First-principles data

DFT-r2SCAN run on Zr2Se3 (space group C2/m, no. 12), wavelength: 633, thickness: 10 finished: yellowness b* = -3, chroma C* = 8, share of sunlight that a flat surface absorbs = 56 %, transmittance of daylight through a film 10 nm thick = 63 %, width of the hyperbolic range of photon energy = 0.00 eV, contrast of the reflectance between polarisations at 633 nm = 4 points
a thermal average over PBEsol's bands (fitted to HSE06's) run on zincblende MgSe (space group F-43m, no. 216) finished: electrons' conductivity mass on HSE06's bands = 0.216 mₑ
phonons at Γ and the response to a field (r2SCAN) run on Ba3Co(CN)3 (space group P63/m, no. 176) finished: static permittivity, as AMSET was given it = 13.9, polar phonon's effective energy = 31 meV
AMSET without the carriers' screening of phonons (r2SCAN's bands fitted to HSE06's, with spin-orbit coupling) run on Cu2Ga2TeS3 (space group C2) finished: mobility of electrons at 900 K by AMSET = 108 cm²/(V s), peak power factor with electrons at 900 K by AMSET = 8.0 μW/(cm K²), Seebeck coefficient with 10¹⁹ electrons per cm³ at 900 K by AMSET = -232 μV/K, peak figure of merit with electrons at 900 K for an assumed lattice = 0.53, mobility of electrons at 900 K by AMSET along the second-best axis = 110 cm²/(V s), rate at which polar phonons scatter electrons in the pure crystal at 900 K = 65.5 per ps
HSE06, intrinsic part, bands filled at 300 K run on rhombohedral Bi2Se3 (space group R-3m) finished: spin Hall conductivity in HSE06 = -1 ħ/e S/cm, spin Hall conductivity in HSE06 with the spin along its own flow = 17 ħ/e S/cm
Boltzmann equation in r2SCAN+rVV10 run on chalcopyrite ZnSiAs2 (space group I-42d) finished: share of the lattice thermal conductivity that is tunnelling between modes at 300 K by the Boltzmann equation in r2SCAN = 0.71 %, ratio of the best direction's lattice thermal conductivity to the worst's at 300 K by the Boltzmann equation in r2SCAN = 1.12, lattice thermal conductivity in its worst direction at 300 K by the Boltzmann equation in r2SCAN = 21.16 W/(m K), mean width of the phonons, as a share of their frequency, at 300 K by the Boltzmann equation in r2SCAN = 0.44 %, mean lattice thermal conductivity at 300 K by the Boltzmann equation in r2SCAN = 22.85 W/(m K) [experiment: thermal conductivity = 14 W/(m K) (300 K)]
DFT-r2SCAN run on K2NiF4-type Sr2CoO4 finished: share of sunlight that a flat surface absorbs = 64 %, transmittance of daylight through a film 10 nm thick = 69 %, plasmonic quality −ε1/ε2 at 633 nm = 0.00, reflectance at 633 nm = 35 %, mean ε2 of the transitions between bands from 800 to 2500 nm = 4.4, mean absorption of a small sphere in water from 700 to 1350 nm = 13.2 μm² per μm³
Boltzmann equation in r2SCAN run on rhombohedral LiNbO3 (space group R3c, no. 161) finished: share of the lattice thermal conductivity that is tunnelling between modes at 300 K by the Boltzmann equation in r2SCAN = 10.00 %, ratio of the best direction's lattice thermal conductivity to the worst's at 300 K by the Boltzmann equation in r2SCAN = 1.35, lattice thermal conductivity in its worst direction at 300 K by the Boltzmann equation in r2SCAN = 4.09 W/(m K), mean width of the phonons, as a share of their frequency, at 300 K by the Boltzmann equation in r2SCAN = 3.00 %, mean lattice thermal conductivity in r2SCAN at 300 K = 4.58 W/(m K) [experiment: thermal conductivity = 4.18 W/(m K)]